DFT results

GeSi5N8 (R-3m, No. 166), point defect N_{i}×, 28 atoms per supercell
functional: HSE06@PBE
theoretical widest gap near the Fermi level: 1.854 eV
theoretical gap between filled and empty levels: 1.854 eV
net spin moment of the cell: 1 μB
largest spin moment on one atom: 0.248 μB

MnNiF4 (Cmmm), Bi substituting for Ni, 1 in 4
functional: PBE0
theoretical widest gap near the Fermi level: 3.204 eV
theoretical gap between filled and empty levels: 1.403 eV
net spin moment of the cell: 15 μB
largest spin moment on one atom: 4.242 μB

NaCl (sodium chloride), point defect V_{Cl}×, 32 atoms per supercell
functional: GGA-PBE
theoretical widest gap near the Fermi level: 3.989 eV
theoretical gap between filled and empty levels: 0.299 eV
experimental value: undoped NaCl (rock-salt, Fm-3m): band gap 8.5 eV (approximate)

Ge3Si7 (Cm, No. 8), point defect In_{Ge} (site 2 of 3), 16.7% In substitution
functional: mBJ
theoretical widest gap near the Fermi level: 0.436 eV
theoretical gap between filled and empty levels: 0.000 eV
experimental value: Si0.70Ge0.30 (alloy, amorphous): optical gap 1.5 eV (film, hydrogenated amorphous alloy)

ferroelectric lithium niobate, point defect O_{i}×, 40 atoms per supercell
functional: GGA-PBEsol
theoretical widest gap near the Fermi level: 2.719 eV
theoretical gap between filled and empty levels: 2.719 eV
experimental value: undoped LiNbO3 (R3c): band gap 4.0 eV (approximate value)

InSc3N4 (Fmmm, No. 69), point defect C_{N} (site 2 of 3), 1/16 substitution
functional: GGA-PBE
theoretical widest gap near the Fermi level: 0.497 eV
theoretical gap between filled and empty levels: 0.000 eV

GaS (gallium(II) sulfide), point defect As_{S} in a sheet, in-plane strain ε_xx = ε_yy = +1.2%, 12.5% As
functional: HSE03
theoretical widest gap near the Fermi level: 1.780 eV
theoretical gap between filled and empty levels: 0.590 eV
net spin moment of the cell: 1 μB
largest spin moment on one atom: 0.254 μB

MgCd2ZnS4 (Pm), Cl substituting for S (next to 3 Cd and 1 Zn), 12.5% Cl
functional: r²SCAN+D4
theoretical widest gap near the Fermi level: 1.828 eV
theoretical gap between filled and empty levels: 0.000 eV

Zn2MgS3 (R3m, No. 160), point defect Ga_{Zn} (site 1 of 2), 1/8 substitution
functional: GGA-PBE
remark: doubtful: the moment doesn't fit the electron count, so bands are partly filled on this k-mesh
theoretical widest gap near the Fermi level: 1.730 eV
theoretical gap between filled and empty levels: 0.000 eV

SnGa4SiO10 (Amm2, No. 38)
functional: HSE06@PBE
theoretical widest gap near the Fermi level: 4.005 eV
theoretical gap between filled and empty levels: 4.005 eV

Cu2O (cuprous oxide) (Pn-3m, No. 224), point defect V_{Cu}×, 24 atoms per supercell
functional: GGA-PBEsol
theoretical widest gap near the Fermi level: 0.612 eV
theoretical gap between filled and empty levels: 0.000 eV
experimental value: undoped Cu2O (Pn-3m): band gap 2.17 eV (300 K, direct)

K2GeF6 (potassium hexafluorogermanate) (P-3, No. 147), point defect V_{K}×, 27 atoms per supercell
functional: vdW-DF-cx
theoretical widest gap near the Fermi level: 6.308 eV
theoretical gap between filled and empty levels: 0.000 eV

Al5GaN3P3 (Cm, No. 8)
functional: GGA-PBE
theoretical widest gap near the Fermi level: 0.421 eV
theoretical gap between filled and empty levels: 0.421 eV

MgGeN2 (magnesium germanium nitride) (P3m1, No. 156), point defect V_{Mg}×, 36 atoms per supercell
functional: HSE06@PBE
theoretical widest gap near the Fermi level: 1.185 eV
theoretical gap between filled and empty levels: 1.185 eV
net spin moment of the cell: 2 μB
largest spin moment on one atom: 0.205 μB
experimental value: MgGeN2 (Pna21): band gap 4.28 eV (film, optical transmittance)

Zn2CdO3 (R3, No. 146)
functional: PBE0
theoretical widest gap near the Fermi level: 2.478 eV
theoretical gap between filled and empty levels: 2.478 eV

AlGaIn2O6 (P-6m2, No. 187), point defect Mg_{In}, 16.7% Mg substitution
functional: PBE+D3(BJ)
theoretical widest gap near the Fermi level: 2.240 eV
theoretical gap between filled and empty levels: 0.000 eV

Ge3Si3N8 (P-6, No. 174), point defect Al_{Ge}, 1/6 substitution
functional: AM05
remark: doubtful: the moment doesn't fit the electron count, so bands are partly filled on this k-mesh
theoretical widest gap near the Fermi level: 2.930 eV
theoretical gap between filled and empty levels: 0.000 eV

Ge2Y2Te5 (P-3m1, No. 164)
functional: HSE06@PBE
theoretical widest gap near the Fermi level: 1.344 eV
theoretical gap between filled and empty levels: 1.344 eV

Zn3CdTe4 (P3m1, No. 156), point defect Cd_{i}×, 32 atoms per supercell
functional: PBEsol+D3(BJ)
theoretical widest gap near the Fermi level: 0.227 eV
theoretical gap between filled and empty levels: 0.227 eV

TeSe (P2, No. 3), point defect Se_{Te}× (next to 1 Se and 1 Te), 24 atoms per supercell
functional: r²SCAN+D3(BJ)
theoretical widest gap near the Fermi level: 0.318 eV
theoretical gap between filled and empty levels: 0.318 eV
experimental value: undoped Se0.5Te0.5 (alloy, P3121): optical gap 0.75 eV (approximate, nominal composition, optical absorption)

TiZrHf2O8 (I-42m, No. 121), point defect V_{O}× (4-fold site), 24 atoms per supercell
functional: GGA-PBEsol
theoretical widest gap near the Fermi level: 2.559 eV
theoretical gap between filled and empty levels: 0.503 eV

SnC (tin carbide) (P6_3mc, No. 186), point defect Ga_{Sn} (site 1 of 3), 16.7% Ga substitution
functional: r²SCAN
theoretical widest gap near the Fermi level: 0.843 eV
theoretical gap between filled and empty levels: 0.000 eV

Zn2MgO3 (P6_3mc, No. 186)
functional: GGA-PBEsol
theoretical widest gap near the Fermi level: 1.309 eV
theoretical gap between filled and empty levels: 1.309 eV
experimental value: Zn2MgO3 (alloy, P63mc): band gap 3.99 eV (film, optical transmission)

GeTi2VO8 (Cmm2, No. 35), point defect Ge_{Ti}× (site 1 of 2), 24 atoms per supercell
functional: HSE03
remark: doubtful
theoretical widest gap near the Fermi level: 2.529 eV

ZnMg5O6 (C2/m, No. 12)
functional: HSE
theoretical widest gap near the Fermi level: 5.598 eV
theoretical gap between filled and empty levels: 5.598 eV

Zn2Mg3O5 (Immm, No. 71), point defect Ga_{Zn}, 1/10 substitution
functional: PBEsol+D3
theoretical widest gap near the Fermi level: 2.317 eV
theoretical gap between filled and empty levels: 0.000 eV

ZnCd3Mg2Te6 (C222, No. 21)
functional: HSE
theoretical widest gap near the Fermi level: 1.968 eV
theoretical gap between filled and empty levels: 1.968 eV

Zn2CdS3 (P3m1, No. 156), point defect As_{S} (next to 1 Cd and 3 Zn), 3.7% As substitution
functional: HSE
theoretical widest gap near the Fermi level: 1.619 eV
theoretical gap between filled and empty levels: 0.574 eV
net spin moment of the cell: 1 μB
largest spin moment on one atom: 0.269 μB

w-boron nitride (P6_3mc, No. 186), (0001) biaxial strain, ε_∥ = -0.75%
functional: SCAN
theoretical widest gap near the Fermi level: 5.633 eV
theoretical gap between filled and empty levels: 5.633 eV
experimental value: unstrained BN (h-BN, P63/mmc): band gap 6.1 eV

alpha-LiSiNO, point defect Mn_{Li}, 1/8 substitution
functional: r²SCAN
remark: doubtful
theoretical widest gap near the Fermi level: 1.816 eV

GaAlIn4As6 (Cm, No. 8), point defect V_{In}× (site 2 of 2), 36 atoms per supercell
functional: r²SCAN
theoretical widest gap near the Fermi level: 0.596 eV
theoretical gap between filled and empty levels: 0.000 eV

2H-tungsten diselenide
functional: PBE0
theoretical widest gap near the Fermi level: 2.138 eV
theoretical gap between filled and empty levels: 2.138 eV
experimental value: band gap 1.2 eV (layer-type)